MoNbSi in No. 156 | MACE-MPA-0 (machine-learned potential) | lowest optical-branch frequency at the BZ center (negative for an imaginary mode): 89.23 cm⁻¹
LiF in No. 225, (111) biaxial strain, ε = +0.5% | PET-OMat-S (machine-learned potential) | strain energy: 0.180 meV/atom | average in-plane stress (σxx + σyy)/2 (tensile > 0): 0.696 GPa
B2 NiAl in No. 221, 2.5 GPa | DFT (PBEsol) | volume per atom: 12 Å³ per atom; vs observed: NiAl (Pm-3m) at ambient pressure: volume 11.96 Å³/atom (diffraction)
Zr2TaC3 in P-3m1 | DFT (r2SCAN) | bulk resistivity × MFP, c direction: 13.68 10⁻¹⁶ Ω m²